First-principles data

- Co2TiSi (#225): GGA-PBEsol Co spin moment 0.98 μ_B, Ti spin moment 0.02 μ_B
- CsYTe3O8 (#148), single point on the r2SCAN geometry: G0W0@PBE theoretical minimum vertical gap between the valence and conduction bands 5.14 eV
- LuFeO3 orthoferrite: DFT-LDA lattice parameter along the a axis 5.410 angstrom, unit-cell parameter b 7.145 angstrom, c lattice constant 4.923 angstrom; vs lab value: a = 5.215, b = 5.554, c = 7.564 Å (orthorhombic perovskite, Pbnm setting, powder XRD, on the paper's own axes)
- tantalum pentachloride (TaCl5) (#12): HSE volume per atom 36 A^3/atom; vs lab value: volume 26.38 Å³/atom (193 K, diffraction)
- mercuric potassium cyanide (K2Hg(CN)4) (#227): r²SCAN rigidity modulus μ of the isotropic aggregate 2.81 GPa, Young's modulus of a randomly oriented polycrystal 7.99 GPa, isotropic Poisson's ratio 0.421, C11 22.0 GPa, C12 14.4 GPa, C13 14.4 GPa
- CsTmZnTe3 (#63): SCAN lattice parameter along the a axis 4.359 angstrom, unit-cell parameter b 17.057 angstrom, c lattice constant 11.544 angstrom; vs lab value: a = 4.347, b = 16.712, c = 11.516 Å (153 K, diffraction, on the paper's own axes)
- rock-salt PbSe (Fm-3m): optB86b-vdW volume per atom 29 A^3/atom; vs lab value: volume 28.71 Å³/atom (diffraction)
- hexagonal lutetium manganite (#185): rVV10 net spin moment 0.3 μ_B/atom
- CrVO4-type indium vanadate: B3LYP rigidity modulus μ of the isotropic aggregate 45.0 GPa, Young's modulus of a randomly oriented polycrystal 115 GPa, isotropic Poisson's ratio 0.278, C11 209 GPa, C12 68.8 GPa, C13 70.5 GPa
- cubic rubidium hexabromotellurate: r2SCAN0 lattice parameter along the a axis 10.839 angstrom; vs lab value: a = 10.713 Å (X-ray diffraction)
- LiZnPO4 (Cc): r2SCAN0 theoretical minimum vertical gap between the valence and conduction bands 7.52 eV
- zircon-type scandium orthophosphate (#141): r2SCAN+D4 (remark: the highest polar mode's) zone-centre transverse optical phonon frequency 1079 cm^-1